Simulation summary

r²SCAN+U predicts that monoclinic Cs₃CoFeO₅ (Pm) has a crystal density of 4.52 g/cm³.
r2SCAN predicts that orthorhombic Cs₁₀Cu₉Br₆Cl₁₄ (Imm2) has a crystal density of 3.89 g/cm³, a formation energy with respect to competing phases of 19 meV per atom, an E_coh of 3.15 eV/atom and a density of states at the Fermi energy of 0.30 per eV per atom.
r²SCAN+D4 gives triclinic silver hexathiohypodiphosphate (P1̄) a crystal density of 4.56 g/cm³.
HSE06 predicts that α-PbO2-type manganese(II) fluoride has a HSE06 band gap reduction on ferromagnetic spin alignment of 0.90 eV and a HSE06 energy gap of the FM spin configuration of 3.96 eV.
r2SCAN gives hexagonal Na₆MnO₄ (P6₃mc) a calculated smallest direct band-gap energy Eg,dir of 0.76 eV.
r2SCAN gives Pr2NiPtO6 (P21/c) (remark: 4f levels left out) a calculated band gap of 1.9 eV.
r2SCAN predicts that orthorhombic Cr₂TeSeBr (Pnma) (remark: the magnetic order is undecided) has a highest magnetic moment on any atom of 3.50 μ_B, a saturation magnetisation μ_0M_s of 0.67 T and an energetic preference for ferromagnetism over the lowest-lying alternative ordering of 3 meV per magnetic atom.
r2SCAN predicts that RbKPbO3 (C2/c) has a relative mass loss Δm/m0 for the first O₂ release step of 1.4 %.
r2SCAN gives La8I7 (P-6m2) an atomic volume of 35 A^3/atom.
PBE gives trigonal hafnia (P3̄m1) a crystal density of 6.67 g/cm³, a formation energy with respect to competing phases of 231 meV per atom and an E_coh of 7.45 eV/atom. In the lab, HfO2 (monoclinic, P21/c) shows a cohesive energy of 7.6959 eV per atom (0 K). In the lab, HfO2 (phase not stated) shows a density of 10.1 g/cm³.
a learned potential, which relaxed it where DFT didn't predicts that monoclinic MgCl₂O₈ (C2/c) has a V (MLIP-relaxed) of 12.87 A^3/atom, a ΔEf (MLIP-only relaxation) of -0.567 eV/atom and a MLIP hull distance at the MLIP-optimized geometry of 82 meV per atom.
r2SCAN predicts that Mn2Fe8C (Cmmm) has a crystal density of 7.45 g/cm³, a formation energy with respect to competing phases of 80 meV per atom, an E_coh of 4.61 eV/atom and a density of states at the Fermi energy of 0.77 per eV per atom.
HSE06 predicts that rhombohedral Cu₂TcCl₆ (R3̄) has a calculated band gap of 1.9 eV.
r²SCAN+rVV10 gives Cs2LiScI6 (R-3m) a calculated smallest direct band-gap energy Eg,dir of 2.46 eV.
HSE06 predicts that monoclinic cadmium orthovanadate (C2/m) has a calculated smallest direct band-gap energy Eg,dir of 4.27 eV.
r2SCAN predicts that hexagonal Hf₂BI (P6₃/mmc) has a net magnetization of 0.0 μB/atom.
HSEsol predicts that RbKPdAs2 (Cmcm) has a net magnetization of 0.0 μB/atom.
r2SCAN predicts that hexagonal yttrium trihydride (P6₃cm) has an atomic volume of 10 A^3/atom. Measurements on YH3 (P-3c1) find a volume of 9.57 Å³/atom (diffraction).
HSE06 predicts that tolbachite (copper(II) chloride) (C2/m) has a calculated smallest direct band-gap energy Eg,dir of 2.90 eV.
r2SCAN gives rhombohedral CsCd₃ScS₅ (R3m) a net magnetization of 0.0 μB/atom.
DD-RSH-CAM with spin-orbit coupling gives rhombohedral NaLuMgSe₃ (R3m) a calculated band gap of 3.5 eV.
r2SCAN gives tetragonal barium tungstate (I4₁/amd) a ΔEf of -2.8 eV/atom. Experimentally, BaWO4 (I41/a) has a formation enthalpy of -407.7 kcal/mol (298 K).
r2SCAN gives CrS (C2/c) a crystal density of 4.18 g/cm³ and an E_coh of 4.10 eV/atom. Measurements on it find a density of 4.14 g/cm³ (monoclinic). Measurements on CrS (phase not stated) find a cohesive energy of 824 kJ/mol (heats of formation).
HSE06 gives cubic sodium bismuthide a calculated band gap of 0.2 eV. Experimentally, Na3Bi (6-layer polytype, P63/mmc) has a band gap of 0.07 eV (film, 3 layers, 4.5 K, scanning tunnelling spectroscopy).